First-principles data

As measured, GeTe (R3m) has a band gap of 0.6 eV (distorted rock salt). When rhombohedral GeTe is calculated with hybrid DFT (HSE06), the theoretical band gap is 0.75 eV.
When Bi3InTe6 in R3m is calculated with r2SCAN+rVV10 (remark: without spin-orbit coupling), the theoretical band gap is 0.27 eV.
We ran hybrid DFT (HSE06) on CdBe₄Te₅ (cadmium beryllium telluride) in I4̄m2 and found that its theoretical band gap is 2.50 eV.
When La2SnO in Cmcm is calculated with DFT (r2SCAN), the theoretical band gap is 0.00 eV.
We ran hybrid DFT (HSE06) on tetragonal ErPO₄ (remark: 4f levels left out) and found that its theoretical band gap is 8.09 eV.
When MgCd₇O₈ (magnesium cadmium oxide) in P3m1 is calculated with DFT (r2SCAN), the theoretical band gap is 0.51 eV.
When InAlSb2 in R3m is calculated with G0W0 with spin-orbit coupling, the theoretical band gap is 0.97 eV.
When MgSiN2 (Pna21) is measured, the band gap is 5.6 eV (X-ray emission and absorption). We ran hybrid DFT (HSE06) on orthorhombic MgSiN2 in Pna21 and found that its theoretical band gap is 5.57 eV.
We ran hybrid DFT (HSE06) on NaHoSe₂ (sodium holmium selenide) in R3̄m (remark: 4f levels left out) and found that its theoretical band gap is 2.68 eV.
When La2SnO5 in Pnma is calculated with hybrid DFT (HSE06), the theoretical band gap is 4.51 eV.
We ran hybrid DFT (HSE06) on AgCuCdSnSe₄ in I4̄ and found that its theoretical band gap is 0.74 eV.
We ran hybrid DFT (HSE06) on intermetallic RuSn in P2₁3 and found that its theoretical band gap is 0.42 eV.
We ran hybrid DFT (HSE06) on TiOSe in P213 and found that its theoretical band gap is 1.94 eV.
We ran hybrid DFT (HSE06) on BaGa₂Sb₂O₇ in C2 and found that its theoretical band gap is 4.20 eV.
When ScNi8P2 in C2/m is calculated with DFT (r2SCAN), the theoretical band gap is 0.00 eV.
We ran DFT (r2SCAN) on Dy₆Pt₂O (dysprosium platinum oxide) in P2₁/c (remark: 4f levels left out) and found that its theoretical band gap is 0.00 eV.
When Cu₂MgSiSe₄ in Pmn2₁ is calculated with hybrid DFT (HSE06), the theoretical band gap is 2.15 eV.
As measured, Cs2Ag2TiS4 (P42/mcm) has an optical gap of 2.44 eV (at an unstated temperature, from optical measurements). We ran r2SCAN+rVV10 on Cs₂Ag₂TiS₄ (cesium silver titanium sulfide) in P4₂/mcm and found that its theoretical band gap is 1.74 eV.
We ran r2SCAN+rVV10 on Mg₂Sn₂AsP₃ in C2 and found that its theoretical band gap is 1.57 eV.
We ran PBE0 on Lu₂Zr₂O₇ (lutetium zirconium oxide) in C2/m and found that its theoretical band gap is 6.57 eV.
We ran hybrid DFT (HSE06) on Ca4GeO6 in R-3c and found that its theoretical band gap is 5.31 eV.
We ran hybrid DFT (HSE06) on Cu₂CdGeTe₂S₂ in C2 and found that its theoretical band gap is 1.09 eV.
When La₂BiTe (lanthanum bismuth telluride) in I4₁/amd is calculated with r2SCAN+rVV10, the theoretical band gap is 0.00 eV.
When intermetallic U₂RuGa₈ in P4/mmm is calculated with DFT (r2SCAN), the theoretical band gap is 0.00 eV.
We ran hybrid DFT (HSE06) on MgHg₄Te₅ (magnesium mercury telluride) in I4̄ and found that its theoretical band gap is 0.63 eV.
When Ca₂GaIrO₆ (calcium gallium iridium oxide) in P2₁/c is calculated with hybrid DFT (HSE06), the theoretical band gap is 1.45 eV.
When tetragonal scheelite BiVO₄ in I4₁/a is calculated with hybrid DFT (HSE06), the theoretical band gap is 3.29 eV.
When double perovskite Sr2AlTaO6 in Fm-3m is calculated with an optimally tuned hybrid with spin-orbit coupling, the theoretical band gap is 6.04 eV.
We ran DD-RSH-CAM with spin-orbit coupling on RbPbI3 in Pnma and found that its theoretical band gap is 3.08 eV.
We ran DD-r2SCANH with spin-orbit coupling on ZnSe2 in P-421m and found that its theoretical band gap is 2.35 eV.
When Ca6PbO8 in Fm-3m is calculated with hybrid DFT (HSE06), the theoretical band gap is 3.35 eV.
When intermetallic Pt₄Au₅ in I4/mmm is calculated with vdW-DF-cx, the theoretical band gap is 0.00 eV.